Calculated properties

Task: estimate the DFT (r2SCAN) result for the (110) surface of Hf4NbC5 in I4/mmm (6.9 Å film).
Answer: mean density of states in a window of roughly ±0.2 eV centred on EF 0.149 states/eV per atom

Q: What does PET-OMat-S (machine-learned potential) give for a neutral Sb vacancy (site 1 of 5) in Ga3Al3PSb5 in P3m1 (36-atom cell, from the pure elements)?
A: The energy of formation is 2.73 eV.

Task: estimate the LAK result for a Zn-on-Ga substitution (site 1 of 4) in rhombohedral ordered GaP0.25As0.75 in R3m (6.25% Zn-doped).
Answer: calculated largest energy gap near the Fermi level 1.546 eV and calculated energy of the lowest unoccupied state relative to the highest occupied state 0.000 eV
As measured, GaP0.25As0.75 (alloy, F-43m) has a band gap of 1.72 eV (film, photoluminescence).

Q: What does MEAM (force field) give for D022 CrNi3 (100) (film thickness 6.9 Å) (remark: not the ground state)?
A: The surface formation energy is 1.92 J/m².

Q: What does DFT (PBEsol) give for rhombohedral In5P2AsSb2 (11-20) in R3m (film thickness 8.7 Å)?
A: The surface formation energy is 0.45 J/m².

Q: What does optB88-vdW give for a neutral N vacancy (site 3 of 3) in Sc4InN5 in R-3m (30-atom cell, from the pure elements) (remark: doubtful: it includes the strain energy of another functional's geometry)?
A: The energy of formation is 4.75 eV.

Task: estimate the DFT (PBE) result for a Ga-on-Ge substitution in tetragonal Y2Ti2GeSi in P4mm (substituted fraction x = 1/4).
Answer: mean density of states in a window of roughly ±0.4 eV centred on EF 1.082 states/eV per atom

Task: estimate the DFT (PBE) result for cubic LaAlO3 in Pm-3m.
Answer: unit-cell edge length a 3.817 Å, volumetric mass density 6.387 g/cm³, nearest-neighbor distance averaged over all atoms 2.067 Å and mean La–neighbor distance (12 nearest neighbors) 2.699 Å
Experiment gives it a = 3.792 Å (cubic, cubic cell). Experiment gives LaAlO3 (rhombohedral perovskite, R-3c) a density of 6.51 g/cm³.

Task: estimate the DFT (PBEsol) result for a neutral missing K atom in hexagonal KHgAs in P63/mmc (supercell of 24 atoms).
Answer: calculated energy of the lowest unoccupied state relative to the highest occupied state 0.000 eV

Q: What does rev-vdW-DF2 give for a sheet of orthorhombic ordered Sn0.5Ge0.5Se in Pmc21 (layer count 1)?
A: The formation energy from the elements is -0.22 eV per atom.

Q: What does DFT-LDA give for a Zn-on-Ga substitution (site 1 of 4) in orthorhombic Ga6AsSb5 in Pmm2 (substituted fraction x = 1/12) (remark: doubtful: it includes the strain energy of another functional's geometry)?
A: The substitution energy E_sub is 0.37 eV.

Task: estimate the hybrid DFT (HSE06) result for orthorhombic Na2Mg2SbAs in Pmma.
Answer: calculated lowest direct band-gap energy E_dir 1.712 eV

Q: What does DFT (PBE) give for the (010) surface of Na2S in Pnma (6.5 Å film)?
A: The nearest-neighbor distance averaged over all atoms is 2.669 Å, the geometric slab thickness excluding atomic radii is 5.385 Å and the shortest nearest-neighbor distance is 2.628 Å.

Q: What does DFT (PBEsol) give for a sheet of rhombohedral ordered In0.5Ga0.5Se in R3m (layer count 1) (remark: doubtful)?
A: The conduction band minimum below the vacuum level is 4.50 eV.

Q: What does DFT (r2SCAN) give for rutile hafnia in P42/mnm?
A: The calculated energy band gap is 4.62 eV.
When HfO2 (monoclinic, P21/c) is measured, the band gap is 5.8 eV.

Q: What does DFT (PBE) give for pyrargyrite (silver thioantimonite)?
A: The calculated largest energy gap near the Fermi level is 0.944 eV and the calculated energy of the lowest unoccupied state relative to the highest occupied state is 0.944 eV.
As measured, Ag3SbS3 (R3c) has an optical gap of 1.93 eV (pyrargyrite, single crystal, 300 K, synthetic crystal, absorption edge).

Task: estimate the HSE06@PBE result for a sheet of monoclinic ordered SnS1.5Se0.5 in Cm (4-layer-thick film) (remark: doubtful).
Answer: ionisation energy 6.37 eV

Task: estimate the DFT (r2SCAN) result for the (010) surface of TiWSi4 in Amm2 (8.4 Å film).
Answer: mean density of states in a window of roughly ±0.2 eV centred on EF 0.533 states/eV per atom

Task: estimate the HSE03 result for a neutral missing Te atom (site 1 of 6) in a sheet of Bi3SbTe6 (supercell of 20 atoms).
Answer: calculated largest energy gap near the Fermi level 0.749 eV and calculated energy of the lowest unoccupied state relative to the highest occupied state 0.749 eV

Q: What does DFT (PBE) give for HfZrO4 in P21/m?
A: The calculated energy band gap is 4.38 eV.

Q: What does PET-OMat-S (machine-learned potential) give for rhombohedral Al2CS in R3m?
A: The formation energy from the elements is -0.47 eV per atom.

Q: What does PET-OMat-S (machine-learned potential) give for cubic Fe3Al (triiron aluminide) in Fm-3m?
A: The volume is 11.7 A^3/atom.

Task: estimate the PET-OMAD-S (machine-learned potential) result for the (10-10) surface of wurtzite GaP in P63mc (13.5 Å film).
Answer: surface formation energy 0.76 J/m²
Experimentally, GaP (F-43m) has a surface energy of 1.5 J/m² (single crystal, (110) face, indentation bend fracture).

Q: What does DFT (PBE) give for rhombohedral CdScInO4 in R3m?
A: The unit-cell edge length a is 3.488 Å and the lattice constant c is 28.19 Å.